Calculated properties

* AgHF₂ (R3̄m), under 12 GPa pressure: DFT-PBEsol static dielectric constant κ 9.2
* Ba2YPaO6 (Fm-3m), at 10 GPa: DFT (r2SCAN) a-axis lattice constant 8.602 angstrom, density 7.206 g/cc, mean nearest-neighbour (NN) spacing 2.316 angstrom, minimum first-shell distance around Y 2.172 angstrom, distance from Y to its farthest first-shell neighbor 2.172 angstrom, relative change in volume ΔV/V0 -6.548 %; vs expt.: Ba2YPaO6 (Fm-3m) at ambient pressure: a = 8.718 Å (X-ray powder camera)
* TaNbC₂ (tantalum niobium carbide) (R3̄m), (0001) plane strained biaxially by -1.5%: DFT-PBE calculated energy gap 0.00 eV
* fluorite-type CoSi₂ (Fm3̄m), uniaxial strain ε = -1% along [111]: PET-MAD-S 1.6 (machine-learned potential) min. optical phonon freq. at Γ (imag. as negative) 301.4 1/cm
* MnGeO₃ (R3c), (0001) plane strained biaxially by -3.6%: RPBE net magnetic moment μ 0.00 μB per atom
* Pb₂HfZrO₆ (lead hafnium zirconium oxide) (I4mm): DFT-PBEsol min. optical phonon freq. at Γ (imag. as negative) -82.64 1/cm, one-third of the trace of the high-frequency dielectric tensor 6.167, n∞ (orientational average) 2.483, ne − no -0.075
* B₂NAs (P6̄m2): DFT (LDA) calculated energy gap 0.41 eV
* Ta₂NbMoSe₈ (tantalum niobium molybdenum selenide) (Imm2): PBE+D3(BJ) (remark: doubtful) density of states within about 0.4 eV of the Fermi energy 0.582 states/eV per atom